Simulation summary

At the r2SCAN level, Pd3Cd (space group P63/mmc) shows a ΔHf of -0.29 eV atom⁻¹.
According to r2SCAN, a Cd dopant on an Au site (14-fold site) in Au8Cu4Bi (space group C2/m, no. 12) (on 1 of 16 sublattice sites) has a substitution energy of -0.44 eV.
According to optPBE-vdW, W3Mo3Ru7 (space group R3m, no. 160) has a DOS within ~0.4 eV of EF of 1.030 states/eV per atom.
At the PBEsol+DMFT level, BaIrNiAs2 (space group I-4m2, no. 119) shows a largest screened d-shell local moment in the paramagnetic phase of 0.149 Bohr magnetons and a largest instantaneous d-shell magnetic moment of 1.006 Bohr magnetons.
At the HSEsol level, the (110) surface of Hf3Nb2C3N2 (space group I4/mmm) (9.0 Å film) (remark: doubtful: it includes the strain energy of another functional's geometry) shows a surface energy σ of 1.75 J/m².
According to HSE06, a (110) slab of ordered Mg0.5Hg0.5Se (space group I-42d, no. 122) (thickness t = 6.4 Å) has a calculated band gap of 2.42 eV.
According to HSE06, a (010) slab of TiCoAs (space group Pnma, no. 62) (thickness t = 3.7 Å) has a calculated band gap of 0.00 eV.
According to GAM, the (11-20) surface of CdHg2ZnS4 (space group P3m1) (10.1 Å film) (remark: doubtful: it includes the strain energy of another functional's geometry) has a surface energy σ of 0.22 J/m².
According to r2SCAN, Ag4Al5 (space group P-1, no. 2) has a unit-cell parameter a of 4.956 Å, a unit cell dimension b of 5.032 Å and a c lattice constant of 7.321 Å.
At the r2SCAN+rVV10 level, a (100) slab of Ti2Ru (space group I4/mmm, no. 139) (thickness t = 7.6 Å) shows a surface energy σ of 2.92 J/m².
According to HSE06, a (100) slab of ordered CdSn0.5Ge0.5As2 (space group I-42m, no. 121) (thickness t = 5.9 Å) has an electron affinity χ of 4.58 eV.
At the PBEsol level, a (11-20) slab of RuIrPd (space group P3m1, no. 156) (thickness t = 8.1 Å) shows a surface energy σ of 2.93 J/m².
At the TASK level, a Pt dopant on a W site in hexagonal tungstia (space group P6/mmm, no. 191) (x_Pt = 16.7%) shows a M_tot per cell of 1.998 Bohr magnetons and a maximum spin magnetic moment on a single atom of 0.606 Bohr magnetons.
As measured, Sc2O3 (Ia-3) has a volume of 11.80 Å³/atom (diffraction). According to r2SCAN, Gd2S3-type Sc2O3 (space group Pnma) has a cell volume per atom of 10.3 Å3/atom.
According to PBEsol, MoFe2Pt3 (space group P4/mmm, no. 123) has a ΔHf of -0.24 eV atom⁻¹.
At the r2SCAN level, VFe3 (space group Fmmm) (remark: doubtful) shows a magnetic moment of 1.44 μB per atom.
According to optB88-vdW, a S dopant on an I site in LaFBrI (space group R3m, no. 160) (on 1 of 7 sublattice sites) has a M_tot per cell of 1 Bohr magnetons and a maximum spin magnetic moment on a single atom of 0.635 Bohr magnetons.
According to PBEsol+DMFT, MoIrCo2 (space group P4/mmm) has a largest screened d-shell local moment in the paramagnetic phase of 0.301 Bohr magnetons and a largest instantaneous d-shell magnetic moment of 1.755 Bohr magnetons.
At the r2SCAN level, a neutral Sc vacancy (next to 3 Au, 4 Ga and 1 Zn) in Sc4AuZnGa2 (space group R-3m) (32-atom cell) shows an average outward movement of the atoms coordinating the defect site of 0.021 Å and a largest host-atom relaxation distance of 0.393 Å.
According to HSE06, a (100) slab of B19 TiAu (thickness t = 13.8 Å) (remark: doubtful: it includes the strain energy of another functional's geometry) has a surface energy σ of 1.60 J/m².
According to HSE06, a neutral Sr vacancy in BaSrBiAt (space group R3m) (28-atom cell) has a calculated maximum gap around the Fermi energy of 0.776 eV, a M_tot per cell of 2 Bohr magnetons and a maximum spin magnetic moment on a single atom of 0.364 Bohr magnetons.
At the r2SCAN level, a neutral In interstitial in Ca2AgIn8 (space group P4/mmm) (44-atom cell) (remark: doubtful: the result may have an error that comes from the set-up or the analysis) shows a largest host-atom relaxation distance of 2.335 Å.
According to PBEsol, a (001) slab of NaMoF6 (space group Fm-3m, no. 225) (thickness t = 12.5 Å) has a DOS within ~0.2 eV of EF of 0.932 states/eV per atom, a near-EF spin polarization of 99.95 % and a maximum spin magnetic moment on a single atom of 0.893 Bohr magnetons.
According to PET-OMat-S (machine-learned potential), ordered Cd0.5Zn0.5Se0.875Te0.125 (space group P3m1, no. 156) has a Hill-averaged shear modulus GH of 17.93 GPa, a Hill Young's modulus EH of 47.63 GPa, a single-crystal elastic constant C11 of 67.88 GPa, a single-crystal elastic constant C12 of 34.28 GPa, a single-crystal elastic constant C13 of 30.99 GPa and a single-crystal elastic constant C33 of 90.42 GPa.